Cs3Nb2AsSe11 (Cc): theory against experiment

Volume: calculated: PBE0 33.71 Å³/atom; vdW-DF3-opt2 30.66 Å³/atom; HSEsol 31.23 Å³/atom; DFT-HSE06 33.78 Å³/atom; LAK 33.78 Å³/atom; DFT-r2SCAN 33.01 Å³/atom; revPBE 38.43 Å³/atom; DFT-PBEsol 30.78 Å³/atom; AM05 32.95 Å³/atom; DFT-PBE 34.4 Å³/atom; optB88-vdW 31.61 Å³/atom; HSE06+D3 29.35 Å³/atom; BEEF-vdW 34.99 Å³/atom; DFT (LDA) 28.8 Å³/atom | lab: 31.08 Å³/atom (diffraction)